SbGaS2Te (space group Imm2), at 2 GPa
functional: PBE0
calculated direct band gap: 1.011 eV

Cd2ZnTe3 (space group Cm), +1% uniaxial strain along [001]
functional: RPBE
calculated direct band gap: 0.701 eV

InAlN2 (space group P-6m2), at 16 GPa
functional: r²SCAN
calculated direct band gap: 2.268 eV
measured: Al0.5In0.5N (alloy, wurtzite, P63mc): optical gap = 2.56 eV (film, sputtered on sapphire, degenerate n-type 10^20-10^21 cm-3, Burstein-Moss shifted)

Pb2SSe (space group P3m1)
functional: PBEsol0
calculated direct band gap: 2.056 eV
measured: PbS0.5Se0.5 (alloy, Fm-3m): band gap = 0.33 eV (300 K)

LaAgSTe (space group P21/c), -0.8% biaxial strain in the (010) plane
functional: LAK
calculated direct band gap: 1.098 eV

InAlO3 (space group P63/mmc)
functional: mBJ
calculated direct band gap: 4.354 eV

Mo2Se3Te (space group P3m1)
functional: GW (G₀W₀@PBE)
remark: doubtful
calculated direct band gap: 1.484 eV
measured: Mo2Se3Te (alloy, P63/mmc): optical gap = 1.42 eV (1 layer, photoluminescence peak)

hafnium silicate (HfSiO4) (space group P2)
functional: HSE06@PBE
calculated direct band gap: 6.441 eV

cubic cadmium telluride, -0.5% uniaxial strain along [001]
functional: HSE
calculated direct band gap: 1.154 eV
measured: unstrained CdTe (cubic, F-43m): band gap = 1.45 eV

Rb2Se5 (space group P212121)
functional: HSE06@PBE
calculated direct band gap: 1.875 eV

CdSeMoO6, sheet, +1% biaxial strain in its plane
functional: revTPSS
calculated direct band gap: 3.606 eV

Sn2STe, sheet
functional: HSE06@PBE
calculated direct band gap: 0.892 eV

Y3ScIn2N6 (space group Pmmm)
functional: r²SCAN
calculated direct band gap: 0.797 eV

SnSi2C3 (space group P3m1), -3% biaxial strain in the (0001) plane
functional: RPBE+D3
remark: doubtful: the gap is so narrow that the bands may be crossed or inverted
calculated direct band gap: 1.724 eV

Mg2SnSiO6 (space group Cc), on the lattice of Mg2GeSiO6
functional: GGA-PBEsol
calculated direct band gap: 2.423 eV

Ca2ZrPbO6 (space group P4/mmm)
functional: HSE06@PBE
calculated direct band gap: 4.269 eV

ScB5N6 (space group P-62m), on the lattice of AlB5N6
functional: LDA
calculated direct band gap: 1.845 eV

CdHgSSe (space group Pmm2)
functional: r²SCAN
calculated direct band gap: 0.328 eV

Mo4Se3S5 (space group Cm), -3.6% biaxial strain in the (100) plane
functional: HSE06@PBE
calculated direct band gap: 1.595 eV

potassium lutetium tetrafluoride (KLuF4) (space group R-3m)
functional: GGA-PBE
calculated direct band gap: 6.551 eV

BaPbTi2O6 (space group Pmm2), +3% biaxial strain in the (001) plane, other dimensions held
functional: GGA-PBEsol
calculated direct band gap: 2.057 eV

Y3Sc4GaN8 (space group Pm)
functional: PBE0
calculated direct band gap: 2.126 eV

Ga3AlO6 (space group Cm), +2% uniaxial strain along [010], other dimensions held
functional: HSE06@PBE
calculated direct band gap: 4.416 eV
measured: Al0.5Ga1.5O3 (alloy, monoclinic beta, C2/m): band gap = 5.15 eV (film, XPS energy loss onset)

Ga4Al4P7As (space group P3m1), +0.5% uniaxial strain along [0001]
functional: PBE0@PBE
calculated direct band gap: 2.769 eV

YGa2AlAs4 (space group Pm)
functional: GGA-PBE
calculated direct band gap: 0.425 eV

Pb2TiSnO6 (space group Pmm2), +0.75% biaxial strain in the (100) plane
functional: r²SCAN
calculated direct band gap: 2.303 eV

half-Heusler TaFeSb
functional: HSE03
calculated direct band gap: 2.262 eV

copper antimony disulfide (CuSbS2) (space group Pnma)
functional: LDA (VWN)
calculated direct band gap: 0.941 eV
measured: smallest direct gap = 1.6 eV (300 K, optical absorption)

zinc-blende BeSe (space group F-43m), +1% uniaxial strain along [110]
functional: LDA
calculated direct band gap: 4.318 eV
measured: unstrained BeSe (zincblende, F-43m): smallest direct gap = 5.5 eV (direct gap at zone centre)

Bi3AsSe6, sheet, +2.4% uniaxial strain along a shortest lattice vector
functional: r²SCAN
calculated direct band gap: 1.246 eV

AlBN2 (space group P3m1)
functional: HSE06@PBE
calculated direct band gap: 6.139 eV

tin disulfide (SnS2) (space group I-42d)
functional: GLLB-SC
calculated direct band gap: 3.542 eV
measured: SnS2 (CdI2 type, P-3m1): smallest direct gap = 2.88 eV (single crystal, forbidden direct transitions, optical absorption)